At the GGA-PBEsol level, double perovskite Ba2LuRuO6 (initialized in the R-3 phase) (remark: not the ground state) shows a volume of 14.0 Å³/atom. In the lab, it shows a volume of 14.15 Å³/atom (diffraction). At the PET-MAD-S 1.6 (machine-learned potential) level, Pt4Ag2InGa (P4/mmm, tetragonal) (biaxial ε∥ = +2%, (001) plane) shows a volume of 16.4 Å³/atom. According to r²SCAN, Zr5TaSiC3 (P3m1, trigonal) has a volume of 16.6 Å³/atom. At the MACE-MPA-0 (machine-learned potential) level, Y2NiZnO6 (R-3, rhombohedral) shows a volume of 11.1 Å³/atom. At the vdW-DF-C09 level, In7P4As3 (R3m) shows a volume of 27.2 Å³/atom. At the GGA-PBEsol level, ScTaPd6 (P4/mmm, tetragonal) shows a volume of 15.1 Å³/atom. At the GGA-PBEsol level, Y6ScInN8 (P2/m, monoclinic) (under uniaxial strain of -1.6% in the [100] direction) shows a volume of 13.6 Å³/atom. According to GGA-PBEsol, Lu2NO (R-3m, rhombohedral) has a volume of 12.8 Å³/atom. At the r2SCAN+rVV10+SOC level, TaCu6Al5 (Cmmm, orthorhombic) shows a volume of 13.3 Å³/atom. According to GGA-PBEsol, AgAuNiIn (P3m1) has a volume of 16.5 Å³/atom. At the r2SCAN+rVV10 level, GeSnC (P-3m1, trigonal) shows a volume of 18.2 Å³/atom. According to GGA-PBEsol, cubic pyrochlore Ca2Ta2O7 (under uniaxial strain of +1% in the [110] direction) has a volume of 12.9 Å³/atom. Experiment gives unstrained Ca2Ta2O7 (Fd-3m) a volume of 12.67 Å³/atom (diffraction). At the r²SCAN level, CaAl2S4 (I422, tetragonal) shows a volume of 22.0 Å³/atom. At the GGA-PBEsol level, WNi7 (Fm-3m, cubic) (under uniaxial strain of +0.8% in the [111] direction) shows a volume of 11.0 Å³/atom. According to r²SCAN, Mg3Zn3S4Se2 (P3m1, trigonal) has a volume of 22.2 Å³/atom. At the HSE06+D3 level, C24H16S2 (P21/c, monoclinic) (at a pressure of 2 GPa) shows a volume of 8.8 Å³/atom. In the lab, C24H16S2 (P21/c) at ambient pressure shows a volume of 10.14 Å³/atom (293 K, diffraction).